Computed values

At the r2SCAN level, Zr4GaP (space group P4/mcc) shows a magnetization M of 0.0 Bohr magnetons per atom.
At the HSE06 with spin-orbit coupling where it matters, at 300 K level, BaAg2SiS4 (space group I-42m) shows a conduction-band DOS effective mass from HSE06 of 0.26 mₑ.
According to r2SCAN with independent particles and HSE06's gap, at 589 nm, Hg2WO4 (space group C2/c) has an optical birefringence at λ = 589 nm (provided ħω is below the direct bandgap) of 0.538 and a n at 589 nm (for ħω < direct Eg) of 2.47.
According to PBEsol, La2Ni3Ga (space group P63/mmc) has a bulk modulus B of 89 GPa.
According to r2SCAN0, Mg2SnO4 (space group Cmc21) has a computed band gap of 5.8 eV.
At the r2SCAN+rVV10 level, Ti2Sn (space group P63/mmc) shows a cell volume per atom of 18 Å3/atom. Measurements on it find a volume of 17.81 Å³/atom (diffraction).
At the r2SCAN level, BaY2Se4 (space group Pnma) shows a largest eigenvalue of κ_lat (r2SCAN, phonon BTE, T = 300 K) of 3.68 W m-1 K-1.
At the r2SCAN level, Ti2Si (space group I4/mmm) shows a shear modulus G of 48 GPa and a modulus of elasticity of 128 GPa.
At the r2SCAN level, the (11-20) surface of Sr3Al3NbSi2O14 (space group P321) (remark: may be polar) shows a surface energy per unit area of 1.2 J/m2.
At the r2SCAN, intrinsic part, bands filled at 300 K level, LuPdGa (space group Pnma) shows a σSH (r2SCAN) of 273 ħ/e S/cm.
At the r2SCAN level, Ga8BiAs7 (space group F-43m) shows a largest eigenvalue of κ_lat (r2SCAN, phonon BTE, T = 300 K) of 18.44 W m-1 K-1.
At the phonons at Γ and the response to a field (r2SCAN+rVV10) level, Ga2SiTe (space group I-42d) shows a static dielectric constant used in AMSET of 14.5 and an effective polar optical phonon energy of 24 meV.
According to strained cells' stresses (r2SCAN+rVV10), MgZn4Te5 (space group I-4) (temperature: 900, bands: hse06, carriers: electrons, doping: 19) has a longitudinal elastic stiffness given to AMSET of 78 GPa.
According to r2SCAN, for the best-conducting or the mean polarisation, ScCu2 (space group I4/mmm) (remark: above a zero of ε1 at 0.98 eV that is too damped to count) has a ħω_p of the lowest plasmon (most conductive polarisation or polarisation average) of 12.83 eV.
According to strained cells' stresses (r2SCAN), tetragonal SiS2 (space group I-42d) has a longitudinal elastic stiffness given to AMSET of 59 GPa.
According to optB88-vdW, SnAsTe3 (space group R3m) has a cell volume per atom of 31 Å3/atom.